Computed values

HoVO3 (Pnma)
functional: r2SCAN+U
mean atomic volume: 11.1 Å³ per atom
observed: volume = 11.35 Å³/atom (diffraction)